## Cu2Mg (space group P6_3/mmc, #194)
r2SCAN results
volume: 14.0 Å³ per atom
lab value: Cu2Mg (Fd-3m): volume 14.42 Å³/atom (diffraction)

## ZnHg2Cl4 (space group Pnma, #62)
r2SCAN+rVV10 results
formation energy: -0.97 eV per atom

## P4O6Se (space group P21/c)
r2SCAN+rVV10 results
calculated band gap: 3.28 eV

## Ag8SF6 (space group R-3, #148)
HSE06 results
complexity factor of the holes in HSE06: 3.0
hole mass in HSE06, in the lightest direction: 1.56 mₑ
hole mass in HSE06, in the heaviest direction: 1.66 mₑ
least vertical distance from the holes' band to the next, near its edge, in HSE06: 0.33 eV
assured complexity factor of the holes in HSE06: 2.7
assured density-of-states mass of the holes in HSE06: 3.15 mₑ

## (110) Ni2Co2Ca surface (space group I4/mmm, #139)
r2SCAN results
surface energy: 1.36 J/m²

## NaGaAlSnAs3 (space group R3m)
HSE06 results
calculated band gap: 1.11 eV

## scandium metaphosphate (space group Cc, #9)
r2SCAN results
volume: 13.3 Å³ per atom
lab value: ScP3O9 (I-43d): volume 14.24 Å³/atom (diffraction)

## TlAg2Na (space group Pmma, #51)
r2SCAN results
volume: 23.2 Å³ per atom

## MgCs2Cl4 (space group Fd-3m, #227)
r2SCAN results
formation energy: -2.17 eV per atom

## Al2MnMgO6 (space group R3, #146)
r2SCAN+U results
remark: the magnetic order is undecided
largest atomic moment: 2.65 μB
magnetisation: 0.39 T
lead of parallel spins over the best other order: 0.0 meV per magnetic atom

## Be2As2O7 (space group Pmn2_1, #31), temperature: 300
r2SCAN results
lattice thermal conductivity along c at 300 K by the Boltzmann equation in r2SCAN: 12.88 W/(m K)

## ScInB2O6 (space group R-3, #148)
r2SCAN results
shear modulus: 82 GPa
Young's modulus: 214 GPa